Calculated properties

PET-OMat-S (machine-learned potential) run on tetragonal GeS₂ (space group I4̄2d, #122) finished: mean lattice thermal conductivity at 300 K = 6.009 W/(m K), lattice thermal conductivity across the c axis at 300 K = 5.701 W/(m K), lattice thermal conductivity along the c axis at 300 K = 6.624 W/(m K), mean lattice thermal conductivity at 300 K with a single isotope of each element = 6.147 W/(m K)
DFT-r2SCAN run on cubic BaCl2 (space group Fm-3m) finished: mean lattice thermal conductivity at 300 K = 3.215 W/(m K), mean lattice thermal conductivity at 300 K with a single isotope of each element = 3.251 W/(m K)
PET-MAD-S 1.6+D3(BJ) (machine-learned potential) run on tetragonal Al₄Ga₃P₇ (space group I4̄m2, #119) finished: mean lattice thermal conductivity at 300 K = 39.74 W/(m K), lattice thermal conductivity across the c axis at 300 K = 48.50 W/(m K), mean lattice thermal conductivity at 300 K with a single isotope of each element = 40.67 W/(m K)
PET-OMat-S+D3(BJ) (machine-learned potential) run on tetragonal Al₂GaN₃ (space group I4̄m2, #119), -2% isotropic strain within the (001) plane finished: mean lattice thermal conductivity at 300 K = 134.1 W/(m K), lattice thermal conductivity across the c axis at 300 K = 156.6 W/(m K), mean lattice thermal conductivity at 300 K with a single isotope of each element = 141.6 W/(m K)
PET-OMAD-S (machine-learned potential) run on cubic Ca₃MgSe₄ (space group P4̄3m, #215) finished: mean lattice thermal conductivity at 300 K = 1.928 W/(m K), mean lattice thermal conductivity at 300 K with a single isotope of each element = 1.946 W/(m K)
PET-OMAD-S (machine-learned potential) run on GaN (space group R3m) finished: mean lattice thermal conductivity at 300 K = 145.4 W/(m K), lattice thermal conductivity across the c axis at 300 K = 157.1 W/(m K), mean lattice thermal conductivity at 300 K with a single isotope of each element = 185.0 W/(m K) [experiment: GaN (P63mc): thermal conductivity = 2.3 W/(cm K) (bulk), thermal conductivity = 2 W/(cm K) (single crystal, 1e+18 carriers per cm³, in the basal plane, 298 K, n-type, laser flash)]
DFT-PBEsol run on wurtzite CdS (space group P63mc) finished: mean lattice thermal conductivity at 300 K = 14.39 W/(m K), lattice thermal conductivity across the c axis at 300 K = 14.20 W/(m K), lattice thermal conductivity along the c axis at 300 K = 14.78 W/(m K), mean lattice thermal conductivity at 300 K with a single isotope of each element = 15.16 W/(m K) [experiment: thermal conductivity = 20 W/(m K) (283 K, handbook value), thermal conductivity = 14 W/(m K) (greenockite, in the basal plane), thermal conductivity = 20 W/(m K) (wurtzite, along c)]
PET-OMat-S+D3(BJ) (machine-learned potential) run on tetragonal AsBiGa₂ (space group P4̄m2, #115) finished: mean lattice thermal conductivity at 300 K = 8.374 W/(m K), lattice thermal conductivity across the c axis at 300 K = 8.973 W/(m K), lattice thermal conductivity along the c axis at 300 K = 7.176 W/(m K), mean lattice thermal conductivity at 300 K with a single isotope of each element = 8.424 W/(m K)
PET-MAD-S 1.6 (machine-learned potential) run on tetragonal GeO₄Ti (space group I4̄m2, #119) finished: mean lattice thermal conductivity at 300 K = 18.40 W/(m K), lattice thermal conductivity across the c axis at 300 K = 20.39 W/(m K), lattice thermal conductivity along the c axis at 300 K = 14.41 W/(m K), mean lattice thermal conductivity at 300 K with a single isotope of each element = 18.67 W/(m K)
PET-OMAD-S (machine-learned potential) run on tetragonal MgO₅Zn₄ (space group I4/mmm, #139), +0.75% isotropic strain within the (100) plane finished: mean lattice thermal conductivity at 300 K = 6.373 W/(m K), lattice thermal conductivity across the c axis at 300 K = 6.931 W/(m K), mean lattice thermal conductivity at 300 K with a single isotope of each element = 6.425 W/(m K)
PET-OMat-S (machine-learned potential) run on rhombohedral MgO₄Zn₃ (space group R3̄m, #166) finished: mean lattice thermal conductivity at 300 K = 4.063 W/(m K), lattice thermal conductivity across the c axis at 300 K = 4.635 W/(m K), lattice thermal conductivity along the c axis at 300 K = 2.919 W/(m K), mean lattice thermal conductivity at 300 K with a single isotope of each element = 4.102 W/(m K)
DFT-PBEsol run on cubic MgS (space group F4̄3m, #216) finished: mean lattice thermal conductivity at 300 K = 33.36 W/(m K), mean lattice thermal conductivity at 300 K with a single isotope of each element = 34.79 W/(m K)
DFT-r2SCAN run on Si finished: mean lattice thermal conductivity at 300 K = 162.3 W/(m K), mean lattice thermal conductivity at 300 K with a single isotope of each element = 172.4 W/(m K) [experiment: thermal conductivity = 150 W/(m K) (bulk)]
rVV10 run on hexagonal SSeW (space group P6̄m2, #187), SL with (m, n) = (2, 2) finished: mean lattice thermal conductivity at 300 K = 54.63 W/(m K), lattice thermal conductivity across the c axis at 300 K = 80.95 W/(m K), mean lattice thermal conductivity at 300 K with a single isotope of each element = 64.79 W/(m K)
PET-MAD-S 1.6 (machine-learned potential) run on cubic BN, -1.2% strain applied along the [001] axis finished: mean lattice thermal conductivity at 300 K = 891.1 W/(m K), lattice thermal conductivity across the c axis at 300 K = 887.4 W/(m K), lattice thermal conductivity along the c axis at 300 K = 898.6 W/(m K), mean lattice thermal conductivity at 300 K with a single isotope of each element = 1787 W/(m K) [experiment: unstrained BN (cubic, F-43m): thermal conductivity = 748 W/(m K) (300 K), thermal conductivity = 6 W/(cm K) (polycrystal); unstrained BN (zinc blende, F-43m): thermal conductivity = 7.4 W/(cm K) (300 K, highest experimentally achieved)]
PET-MAD-S 1.6 (machine-learned potential) run on monoclinic SiSn (space group Cm, #8) finished: mean lattice thermal conductivity at 300 K = 17.57 W/(m K), mean lattice thermal conductivity at 300 K with a single isotope of each element = 19.13 W/(m K)
PET-OMat-S (machine-learned potential) run on trigonal Al₆As₂PSb₃ (space group P3m1, #156), +0.75% isotropic strain within the (0001) plane finished: mean lattice thermal conductivity at 300 K = 18.57 W/(m K), lattice thermal conductivity across the c axis at 300 K = 21.95 W/(m K), lattice thermal conductivity along the c axis at 300 K = 11.80 W/(m K), mean lattice thermal conductivity at 300 K with a single isotope of each element = 18.75 W/(m K)
DFT-r2SCAN run on monoclinic SSe₃Si₂ (space group C2, #5) finished: mean lattice thermal conductivity at 300 K = 7.466 W/(m K), mean lattice thermal conductivity at 300 K with a single isotope of each element = 7.789 W/(m K)
DFT-r2SCAN run on monoclinic Mg₃O₄Zn (space group C2/m, #12), under 1.5 GPa pressure finished: mean lattice thermal conductivity at 300 K = 16.29 W/(m K), mean lattice thermal conductivity at 300 K with a single isotope of each element = 17.06 W/(m K)
PET-OMat-S+D3(BJ) (machine-learned potential) run on OZn, [0001], [112̄0] shear strain component = +4.5% finished: mean lattice thermal conductivity at 300 K = 42.70 W/(m K), lattice thermal conductivity across the c axis at 300 K = 41.03 W/(m K), lattice thermal conductivity along the c axis at 300 K = 46.03 W/(m K), mean lattice thermal conductivity at 300 K with a single isotope of each element = 47.37 W/(m K) [experiment: unstrained OZn (P63mc): thermal conductivity = 60 W/(m K) (300 K), thermal conductivity = 55 W/(m K) (along c, 295 K, time-domain thermoreflectance); unstrained OZn (wurtzite, P63mc): thermal conductivity = 60 W/(m K) (in the basal plane)]
DFT-PBEsol run on GaSb, under 4.5 GPa pressure finished: mean lattice thermal conductivity at 300 K = 30.43 W/(m K), mean lattice thermal conductivity at 300 K with a single isotope of each element = 31.42 W/(m K) [experiment: GaSb (zincblende, F-43m) at ambient pressure: thermal conductivity = 0.32 W/(cm K) (single crystal, 300 K)]
DFT-PBEsol run on orthorhombic AlGaN₃Sc (space group Imm2, #44) (remark: doubtful) finished: mean lattice thermal conductivity at 300 K = 7.483 W/(m K), mean lattice thermal conductivity at 300 K with a single isotope of each element = 7.497 W/(m K)
PET-OMat-S (machine-learned potential) run on AlSb finished: mean lattice thermal conductivity at 300 K = 36.62 W/(m K), mean lattice thermal conductivity at 300 K with a single isotope of each element = 37.58 W/(m K) [experiment: thermal conductivity = 57 W/(m K) (zincblende, 298 K)]
PET-OMat-S (machine-learned potential) run on ScInGa2N4 (space group P3m1) finished: mean lattice thermal conductivity at 300 K = 42.28 W/(m K), lattice thermal conductivity across the c axis at 300 K = 51.82 W/(m K), lattice thermal conductivity along the c axis at 300 K = 23.20 W/(m K), mean lattice thermal conductivity at 300 K with a single isotope of each element = 43.71 W/(m K)